spinel tin nitride (space group Fd-3m), on the r2SCAN structure by G₀W₀@r2SCAN, plus r2SCAN's shift by spin-orbit coupling => calculated E_g (direct) 1.58 eV [measured: band gap 1.55 eV (γ, spinel)]
monoclinic double perovskite strontium yttrium niobate by r2SCAN+D4 => calculated E_g (direct) 3.89 eV [measured: band gap 3.9 eV (powder, diffuse reflectance)]
K2Te (potassium telluride) (space group Fm-3m), on the r2SCAN+rVV10 structure by QSGW with the vertex => calculated E_g (direct) 4.38 eV
Pb3BiV3O12 (lead bismuth vanadium oxide) (space group Cc), on the r2SCAN structure by PBE0 => calculated E_g (direct) 4.56 eV
Ba6Al4B14O33 (space group P-1) by vdW-DF2 => calculated E_g (direct) 4.19 eV
KF (space group Fm-3m) by B3LYP => calculated E_g (direct) 8.23 eV [measured: band gap 11.0 eV (rock-salt, approximate)]
RbBiGeS4 (space group P21/c), on the r2SCAN+rVV10 structure by LAK => calculated E_g (direct) 2.50 eV
orthorhombic LaFeO3 (space group Pnma), on the r2SCAN+U structure by HISS => calculated E_g (direct) 4.61 eV
sulvanite copper niobium selenide (space group P-43m) by B3LYP => calculated E_g (direct) 3.13 eV [measured: smallest direct gap 2.45 eV (powder, optical absorption)]
rock salt holmium nitride by r2SCAN+D3 (remark: 4f levels left out) => calculated E_g (direct) 0.78 eV [measured: HoN (Fm-3m): smallest direct gap 1.48 eV (film, optical spectroscopy)]
beta-sodium borohydride (space group P4_2/nmc) by revPBE => calculated E_g (direct) 6.49 eV
fluorite calcium fluoride by r2SCAN => calculated E_g (direct) 8.29 eV [measured: smallest direct gap 12.1 eV (far-UV reflectance)]
ZrCl4 (zirconium tetrachloride) (space group P2/c) by RPBE (remark: it relaxed far from the starting structure) => calculated E_g (direct) 3.77 eV
scheelite YLF, on the r2SCAN structure by HISS => calculated E_g (direct) 11.52 eV [measured: band gap 10.3 eV (scheelite, single crystal)]
BiMn2O5 (space group Pbam) by r2SCAN => calculated E_g (direct) 1.63 eV [measured: band gap 1.2 eV (approximate value)]
alpha-strontium aluminate, on the r2SCAN structure by B3LYP => calculated E_g (direct) 6.43 eV [measured: band gap 6.5 eV]
monoclinic germanium phosphide by LAK => calculated E_g (direct) 1.45 eV [measured: band gap 0.9 eV]
vacancy-ordered double perovskite cesium hexabromostannate (space group Fm-3m), on the r2SCAN+rVV10 structure by DD-r2SCANH with spin-orbit coupling => calculated E_g (direct) 3.48 eV
BaAl4Se7 (barium aluminum selenide) (space group Pc), on the r2SCAN+rVV10 structure by G₀W₀@r2SCAN => calculated E_g (direct) 4.15 eV
LaRhO3 (space group Pnma) by r2SCAN0 => calculated E_g (direct) 3.22 eV [measured: band gap 1.35 eV]
CdP4 (cadmium tetraphosphide) (space group P2_1/c), on the r2SCAN structure by B3LYP => calculated E_g (direct) 1.71 eV [measured: band gap 0.91 eV]
wurtzite-stannite Cu2CdGeS4 (space group Pmn21), on the r2SCAN structure by mBJ => calculated E_g (direct) 1.22 eV [measured: band gap 2.0 eV (wurtz-stannite, 300 K, average or recommended value)]
CaTaO2N (calcium tantalum oxynitride) (space group Pmc2_1), on the r2SCAN structure by DD-r2SCANH with spin-orbit coupling => calculated E_g (direct) 3.06 eV [measured: CaTaO2N (perovskite, Pnma): band gap 2.4 eV]
InNd4SbS9 (space group P4_32_12), on the r2SCAN structure by B3LYP (remark: 4f levels left out) => calculated E_g (direct) 3.54 eV